Simulation summary

Calculations on Cd4ZnO5 (R3m) (at 8 GPa) with GGA-PBEsol yield a calculated E_gap of 0.00 eV. Experimentally, Cd0.8Zn0.2O (alloy, Fm-3m) has an optical gap of 2.52 eV (film, Optical gap). With GGA-PBEsol, we obtain for Mn2 Ni1 Sn3 (No. 65) a minimum optical phonon frequency ω_min at the Γ point (imaginary modes negative) of 94.23 cm^-1. Calculations on Al2 Cd1 Mn1 (No. 139) with SevenNet-0 (machine-learned potential) yield a cell volume per atom of 16.4 Å³/atom. With LDA, we obtain for Ni2AgPb (P4/mmm) (remark: doubtful: it includes the strain energy of another functional's geometry) an E_f of 0.19 eV atom⁻¹. Calculations on Ti5VAg8 (Cmmm) (+2.4% biaxial strain in the (001) plane) with GGA-PBEsol (remark: not the ground state) yield a density of states N(E) averaged over approximately EF ± 0.4 eV of 0.756 states/eV per atom, a spin polarization near EF of 14.37 %, a maximum local spin moment of 2.076 Bohr magnetons, a strain energy of 14.47 meV/atom and a ⟨σ∥⟩ (tension positive) of 5.543 GPa. With MACE-MPA-0 (machine-learned potential), we obtain for Ga4NAs2Sb (R3m) an E_f of -0.08 eV atom⁻¹. With PET-OMAD-S+D3(BJ) (machine-learned potential), we obtain for Mg3 N3 P1 (No. 194) (external pressure of 4.5 GPa) a cell volume per atom of 12.3 Å³/atom. Calculations on O12 Pd2 Se1 Sr2 Te1 (No. 5) with LDA (remark: doubtful: it includes the strain energy of another functional's geometry) yield an E_f of -1.66 eV atom⁻¹.